In the lab, MgCO3 (R-3c) shows a density of 3.009 g/cm³ (298 K, X-ray) and a = 4.633, c = 15.016 Å (magnesite). At the DFT-PBEsol level, magnesite (MgCO$_3$) shows a mass density of 3.006 g cm⁻³, an average nearest-neighbour interatomic distance of 1.452 angstrom, a cell parameter a of 4.649 angstrom and a ⟨d$_{NN}$⟩ (Mg site, 6-fold coordination) of 2.102 angstrom.

When BiOBr (P4/nmm) is measured, the density is 8.11 g/cm³ (tetragonal) and a = 3.923, c = 8.105 Å (tetragonal). At the PBE+D3(BJ) level, tetragonal BiOBr shows a mass density of 8.058 g cm⁻³, an average nearest-neighbour interatomic distance of 2.620 angstrom, a cell parameter a of 3.936 angstrom, a c of 8.109 angstrom and a ⟨d$_{NN}$⟩ (Br site, 18-fold coordination) of 3.625 angstrom.

According to DFT-r2SCAN, CaAl2SnO6 [R32] has a mass density of 5.135 g cm⁻³, an average nearest-neighbour interatomic distance of 1.936 angstrom, a cell parameter a of 5.202 angstrom, a c of 12.78 angstrom and a ⟨d$_{NN}$⟩ (Ca site, 3-fold coordination) of 2.231 angstrom.

In the lab, Ga1 P1 (zincblende, F-43m) shows a density of 4138 kg/m³ (298 K). According to DFT-PBEsol, Ga1 P1 [P$\bar{6}$m2, no. 187] has a mass density of 4.891 g cm⁻³, an average nearest-neighbour interatomic distance of 2.578 angstrom, a cell parameter a of 3.575 angstrom, a c of 3.090 angstrom and a shortest interatomic distance involving Ga of 2.578 angstrom.

According to DFT-PBE, C1 Ge7 [P$\bar{4}$3m, no. 215] has a mass density of 5.258 g cm⁻³, an average nearest-neighbour interatomic distance of 2.256 angstrom, a cell parameter a of 5.478 angstrom and a d$_{avg}$ (Ge site to first-shell neighbours) of 2.380 angstrom.

At the r²SCAN+D3(BJ) level, ordered AlSe$_{0.875}$S$_{0.125}$ [Pm, no. 6] shows a mass density of 3.398 g cm⁻³, an average nearest-neighbour interatomic distance of 2.416 angstrom, a cell parameter a of 6.435 angstrom, a unit-cell edge length b of 3.717 angstrom, a c of 16.50 angstrom and a conventional-cell β of 97.44 deg.

According to DFT-PBEsol, Hf2 O8 Si1 Zr1 [Amm2, no. 38] has a mass density of 7.849 g cm⁻³, an average nearest-neighbour interatomic distance of 1.914 angstrom, a cell parameter a of 3.641 angstrom, a unit-cell edge length b of 6.592 angstrom, a c of 10.65 angstrom and a ⟨d$_{NN}$⟩ (Si site, 4-fold coordination) of 1.830 angstrom.

At the DFT-PBE level, Au1 Ge2 Zn2 [Ccc2, no. 37] shows a mass density of 8.427 g cm⁻³, an average nearest-neighbour interatomic distance of 2.643 angstrom, a cell parameter a of 5.013 angstrom, a unit-cell edge length b of 11.36 angstrom, a c of 6.548 angstrom and a ⟨d$_{NN}$⟩ (Ge site, 5-fold coordination) of 2.691 angstrom.

At the DFT-PBEsol level, Al3 C5 Nb3 [P6$_3$/mmc, no. 194] shows a mass density of 5.732 g cm⁻³, an average nearest-neighbour interatomic distance of 2.083 angstrom, a cell parameter a of 3.245 angstrom, a c of 26.67 angstrom and a ⟨d$_{NN}$⟩ (Nb site, 6-fold coordination) of 2.288 angstrom.

At the DFT-PBEsol level, Mo2Co3Pd3 [Pmmm] shows a mass density of 11.03 g cm⁻³, an average nearest-neighbour interatomic distance of 2.572 angstrom, a cell parameter a of 3.595 angstrom, a unit-cell edge length b of 3.847 angstrom, a c of 7.486 angstrom and a ⟨d$_{NN}$⟩ (Pd site, 12-fold coordination) of 2.647 angstrom.

As measured, PbSnO3 (phase not stated) has a density of 8.1 g/cm³. At the DFT-r2SCAN level, cubic perovskite PbSnO$_3$ shows a mass density of 9.136 g cm⁻³, an average nearest-neighbour interatomic distance of 2.209 angstrom, a cell parameter a of 4.081 angstrom and a ⟨d$_{NN}$⟩ (Pb site, 12-fold coordination) of 2.886 angstrom.

As measured, O2 Sn1 (cassiterite, P42/mnm) has a density of 6.992 g/cm³ (299 K, X-ray diffraction). At the DFT-PBEsol level, O2 Sn1 [P6$_3$/mmc, no. 194] shows a mass density of 2.878 g cm⁻³, an average nearest-neighbour interatomic distance of 1.918 angstrom, a cell parameter a of 6.266 angstrom, a c of 10.23 angstrom and a ⟨d$_{NN}$⟩ (Sn site, 4-fold coordination) of 1.918 angstrom.

In experiments on Se (gray, hexagonal, P3121), the density is 4.809 g/cm³. According to DFT (LDA), simple cubic Se has a mass density of 6.158 g cm⁻³, an average nearest-neighbour interatomic distance of 2.772 angstrom, a cell parameter a of 2.772 angstrom and a ⟨d$_{NN}$⟩ (Se site, 6-fold coordination) of 2.772 angstrom.

According to DFT-PBE, C5 Si5 Sn1 Zr1 [P3, no. 143] has a mass density of 4.445 g cm⁻³, an average nearest-neighbour interatomic distance of 2.008 angstrom, a cell parameter a of 5.825 angstrom, a c of 5.217 angstrom and a ⟨d$_{NN}$⟩ (Zr site, 4-fold coordination) of 2.551 angstrom.

When As1 Cr1 Fe1 (P-62m) is measured, a = 6.068, c = 3.657 Å (powder). According to DFT-PBE, As1 Cr1 Fe1 [P$\bar{6}$2m, no. 189] (remark: not the ground state) has a mass density of 7.806 g cm⁻³, an average nearest-neighbour interatomic distance of 2.391 angstrom, a cell parameter a of 6.054 angstrom, a c of 3.675 angstrom and a ⟨d$_{NN}$⟩ (Cr site, 11-fold coordination) of 2.708 angstrom.

As measured, Cr1 Ga4 (Im-3m) has a = 5.64 Å (PtHg4 type). According to DFT-PBEsol, Cr1 Ga4 [Im$\bar{3}$m, no. 229] has a mass density of 6.287 g cm⁻³, an average nearest-neighbour interatomic distance of 2.421 angstrom, a cell parameter a of 5.591 angstrom and a ⟨d$_{NN}$⟩ (Cr site, 8-fold coordination) of 2.421 angstrom.

At the DFT-PBEsol level, Al1 Ga2 P3 [Cmc2$_1$, no. 36] (Cmc21 chemical order, 33% hetero-pairs) shows a mass density of 3.552 g cm⁻³, an average nearest-neighbour interatomic distance of 2.355 angstrom, a cell parameter a of 3.842 angstrom, a unit-cell edge length b of 19.96 angstrom and a c of 6.325 angstrom.

In the lab, N1 V1 (Fm-3m) shows a density of 6.11 g/cm³ (cubic) and a = 4.128 Å (NaCl type). According to DFT (LDA), N1 V1 [Fm$\bar{3}$m, no. 225] has a mass density of 6.527 g cm⁻³, an average nearest-neighbour interatomic distance of 2.022 angstrom, a cell parameter a of 4.043 angstrom and a ⟨d$_{NN}$⟩ (N site, 6-fold coordination) of 2.022 angstrom.

At the DFT-PBE level, L10 NiPt shows a mass density of 15.73 g cm⁻³, an average nearest-neighbour interatomic distance of 2.643 angstrom, a cell parameter a of 2.715 angstrom, a c of 3.632 angstrom and a ⟨d$_{NN}$⟩ (Ni site, 12-fold coordination) of 2.667 angstrom.

According to DFT-r2SCAN, ordered Hf$_{0.5}$Zr$_{0.5}$N [C2/m, no. 12] (R$\bar{3}$m ordered phase) has a mass density of 10.48 g cm⁻³ and an average nearest-neighbour interatomic distance of 2.254 angstrom.

At the DFT-PBE level, Ca2 Cd1 O5 Zn2 [R3m, no. 160] shows a mass density of 4.318 g cm⁻³, an average nearest-neighbour interatomic distance of 2.093 angstrom, a cell parameter a of 3.528 angstrom, a c of 43.17 angstrom and a ⟨d$_{NN}$⟩ (Ca site, 4-fold coordination) of 2.212 angstrom.

According to DFT-PBEsol, Cd1 Mg1 S6 Zn4 [C2, no. 5] has a mass density of 3.961 g cm⁻³, an average nearest-neighbour interatomic distance of 2.346 angstrom, a cell parameter a of 12.26 angstrom, a unit-cell edge length b of 5.510 angstrom, a c of 7.721 angstrom and a conventional-cell β of 108.3 deg.

At the rev-vdW-DF2 level, I1 Pb1 Sb1 Sr1 [R3m, no. 160] shows a mass density of 5.908 g cm⁻³, an average nearest-neighbour interatomic distance of 3.197 angstrom, a cell parameter a of 4.628 angstrom, a c of 24.71 angstrom and a ⟨d$_{NN}$⟩ (Sb site, 6-fold coordination) of 3.185 angstrom.

At the DFT (LDA) level, Al4 As1 N1 Sb2 [R3m, no. 160] shows a mass density of 4.154 g cm⁻³, an average nearest-neighbour interatomic distance of 2.301 angstrom, a cell parameter a of 3.919 angstrom, a c of 39.70 angstrom and a d$_{avg}$ (Al site to first-shell neighbours) of 2.393 angstrom.